Simulation summary

Crystal, Symmetry, System, Method, Remark, Theoretical band gap Eg [eV], experiment
tetragonal NbAs, I41md, with the lattice vectors of NbP, WC, -, 0.00, "unstrained NbAs (I41md): band gap 0 eV (metallic, no gap)"
orthorhombic Sb2S3, Pnma, "under uniaxial strain of +1.5% in the [010] direction, other dimensions fixed", PBE0, -, 2.48, "unstrained Sb2S3 (antimonite, Pnma): band gap 1.7 eV"
cubic Cu2O, Pn-3m, -, PBE, -, 0.47, band gap 2.1 eV (298 K)
trigonal InGaAlAs3, P3m1, -, GW (G0W0@PBE), -, 0.63, -
LaCuS2, P21/c, -, B3LYP, -, 2.70, -
zinc-blende MgSe, F-43m, -, HSE06@PBE, -, 3.42, band gap 4.0 eV (zincblende)
orthorhombic Ti3GeO4, Imm2, -, r²SCAN, -, 0.00, -
orthorhombic PdCuAuSn, Pmm2, -, PBEsol, -, 0.00, -
trigonal CaMg2Bi2, P-3m1, -1.5% [0001] uniaxial strain, r²SCAN+D3(BJ), -, 0.90, -
tetragonal CdSnSe2, P4mm, with the lattice vectors of CdSnS2, PBE, -, 0.00, -
FeTaSe4, Cmmm, -, vdW-DF, not the ground state, 0.00, -
tetragonal ordered Mg0.5Zn0.5O, P4/mmm, -3% [100] uniaxial strain, HSE06@PBE, -, 3.61, "Mg0.5Zn0.5O (alloy): band gap 4.5 eV (film, metastable solid solution)"